Calculated properties

Crystal, Space group, Case, Theory, Remark, Calculated VBM–CBM gap [eV], observed
Ag2InGaTe4, "I-42m, #121", -, B1WC, -, 0.7, "AgGa0.5In0.5Te2 (alloy, I-42d): band gap = 1.14 eV (film, optical absorption)"
MnPd2Co, "I4/mmm, #139", -, DFT-LDA, -, 0.0, -
LiCa2AgCl6, "R3, #146", +1% (0001) biaxial strain, HSE, -, 5.2, -
MgZn5S6, "C222, #21", "-3% [001] uniaxial strain, lateral dimensions fixed", M05, -, 4.6, -
ilmenite-type zinc metasilicate, -, "+3.6% [0001] uniaxial strain, lateral dimensions fixed", GGA-PBEsol, -, 3.4, -
Pt3ZrTeSe7, P3m1, -3% uniaxial strain along [11-20], HSE06+D3(BJ), -, 0.0, -
MgCrF5, "C2/c, #15", +−+− spin arrangement, r2SCANh, -, 4.5, -
Cd6S2Se3Te, "Pm, #6", -, HSE06@PBE, -, 1.1, -
Ta4Pd, "I4/m, #87", at 7.5 gigapascals, HSE, -, 0.0, -
MnGeO4, "C2/m, #12", -, MS0, -, 2.2, -
Cu5Zn4In, "P4/mmm, #123", +1.6% strain applied along the [110] axis, HSE, -, 0.0, -
Mg2NiO4, "Imma, #74", -, GGA-PBEsol, doubtful: the gap is so narrow that the bands may be crossed or inverted, 0.1, -
bismuth iridate, "Fd-3m, #227", -, r²SCAN, -, 0.0, "band gap = 0 eV (a metal, no gap)"
Cd3Zn2Se5, "I-4m2, #119", -, DD-r2SCANH, -, 2.0, "Cd0.6Zn0.4Se (alloy, hexagonal wurtzite, P63mc): band gap = 2.2 eV (film, 300 K, optical transmission)"
C4Cl6Ge2O4Ru, "P2_1/c, #14", at 1 gigapascals, HSEsol, -, 4.3, -
MgSc2SnO6, R3, -, MS-B86bl, -, 4.2, -